Relaxed structures from a DFT study of C on Nb's site in Nb2O5 (C2/c)

They can include metastable forms and reference structures, such as a clean host or a free molecule. Learned potentials proposed many of the starting structures, and made any amorphous part.

A periodic cell (CNb19O50, charge +1), relaxed in r2SCAN with forces of up to 0.71 eV/Å left:
70
Lattice="6.3972 -7.3394 0.0298 -7.8231 -2.4465 5.3619 -4.9713 -7.3394 -5.4214" pbc="T T T"
Nb -3.541 -10.964 -4.161
Nb -0.747 -13.448 -4.051
O -5.169 -6.669 -3.685
O -1.755 -10.113 -3.45
O -1.709 -14.98 -3.428
O -4.279 -9.482 -2.93
C -4.336 -6.084 -2.907
O 2.12 -12.131 -2.832
O -7.05 -10.042 -2.558
O -0.756 -12.438 -2.542
O -0.78 -7.602 -2.482
O -3.241 -11.786 -2.1
O 3.166 -9.466 -2.064
O -3.565 -6.788 -2.118
Nb -4.14 -13.256 -1.409
Nb -1.403 -10.876 -1.364
O 0.398 -10.187 -1.419
Nb -7.923 -8.588 -1.401
O -6.152 -7.825 -1.364
Nb 2.219 -6.099 -1.366
Nb -1.32 -5.956 -1.422
O -5.981 -12.777 -1.315
Nb -4.403 -8.63 -1.31
O 0.434 -5.296 -1.275
Nb 2.159 -10.901 -1.187
O -2.511 -9.366 -0.8
O -2.542 -14.327 -0.71
O -8.824 -11.861 -0.728
O 3.982 -6.96 -0.696
O -2.416 -4.475 -0.71
O -5.05 -10.149 -0.263
O 1.383 -2.719 -0.3
O 1.449 -7.562 -0.195
O -4.977 -5.143 -0.246
O -10.408 -9.154 -0.115
O -7.754 -14.432 0.116
O -1.473 -11.9 0.11
O -1.493 -7.009 0.093
O -7.841 -9.563 0.157
O -1.406 -2.12 0.156
O -4.01 -12.681 0.627
O -4.002 -7.677 0.605
O -3.942 -2.77 0.575
O 2.5 -5.199 0.706
O -10.417 -10.298 0.752
O -0.423 -9.27 1.198
O -6.713 -11.839 1.343
Nb -4.948 -11.086 1.348
Nb 1.315 -8.558 1.349
Nb -2.252 -8.475 1.264
O -6.744 -6.86 1.286
Nb -8.562 -6.217 1.292
Nb -2.092 -3.694 1.328
Nb -8.467 -11.058 1.358
Nb -5.048 -5.978 1.423
O -0.326 -4.432 1.363
O -3.214 -10.113 1.926
O -3.117 -5.209 1.98
O -9.421 -7.654 2.067
O -5.726 -9.528 2.464
O -5.662 -4.525 2.474
O 0.692 -7.099 2.587
O -2.126 -7.582 2.835
O -8.526 -5.102 2.767
O -4.55 -2.147 3.083
O -4.626 -6.964 3.334
Nb -2.82 -10.98 3.972
O -1.086 -10.206 3.977
Nb -2.841 -6.054 4.039
Nb -5.679 -3.465 4.162
